compound; symmetry; system; observed; functional; remark; result
rutile TiO2; -; at 6 GPa; TiO2 (rutile, P42/mnm) at ambient pressure: band gap = 3.03 eV (bulk); PBEsol; -; calculated VBM–CBM gap 1.88 eV
BN; No. 187; -; BN (F-43m): volume = 5.91 Å³/atom (diffraction); rev-vdW-DF2; -; V/N 8.9 Å3/atom
LiAu2Sb2; No. 139; at 0.5 GPa; -; PBE; -; V/N 25.4 Å3/atom
NiAs-type CrSb; -; -; -; rSCAN; -; net magnetic moment μ 1.50 Bohr magnetons per atom
wurtzite AlSb; No. 186; -2.25% uniaxial strain along [0001]; -; revPBE+D3(BJ); -; lowest zone-center optical phonon frequency (negative if imaginary) 39.71 1/cm
Fe7Ni; Cmmm; -; -; optB88-vdW; -; "D(E) averaged from about 0.2 eV below to about 0.2 eV above EF 0.991 states/eV per atom; spin polarization around the Fermi energy 13.61 %; largest on-site spin moment 2.467 μB"
ordered Si0.5Sn0.5; No. 119; at 6 GPa; -; r2SCAN; -; calculated VBM–CBM gap 0.00 eV
In2NP; P3m1; +1.6% uniaxial strain along [1-100], other dimensions held; -; PBEsol; -; "mean NN distance 2.273 Å; shortest P–neighbor distance in the first coordination shell 2.465 Å; first-shell P bond distance (max.) 2.561 Å"
Mg3Sb2; No. 224; -; Mg3Sb2 (P-3m1): band gap = 0.8 eV; HSE06; -; calculated VBM–CBM gap 0.87 eV
WReS4; No. 8; -1.5% biaxial strain in the (100) plane; -; PBEsol; -; D(E) averaged from about 0.2 eV below to about 0.2 eV above EF 0.412 states/eV per atom
TaTiIr4; No. 216; -; -; PBEsol; -; "calculated density 17.67 g/cm^3; mean NN distance 2.693 Å; cell length a 7.211 Å; avg. NN distance at the Ta site (16 neighbors) 3.023 Å"
Mo3ReS8; No. 44; -; -; PBE; doubtful: it includes the strain energy of another functional's geometry; enthalpy of formation -0.76 eV per atom
MgHgSeTe; No. 160; -4.5% uniaxial strain along [1-100], other dimensions held; -; PBEsol; doubtful: the gap is so narrow that the bands may be crossed or inverted; calculated direct gap Eg,dir 0.137 eV
ScAl3O6; No. 146; -; -; rigid-ion Morse (force field); -; "GH 111.8 GPa; Hill-averaged Young's modulus 291.7 GPa; elastic constant C11 441.9 GPa; elastic constant C12 183.0 GPa; elastic constant C13 145.0 GPa; elastic constant C33 413.8 GPa"
Sc5GaN6; No. 12; -; -; PBEsol; -; elastic-constant Debye temperature TD 813.2 K
Mn6AlGaC2; P4/mmm; -; -; r2SCAN; -; "D(E) averaged from about 0.2 eV below to about 0.2 eV above EF 0.651 states/eV per atom; spin polarization around the Fermi energy -7.35 %; largest on-site spin moment 3.030 μB"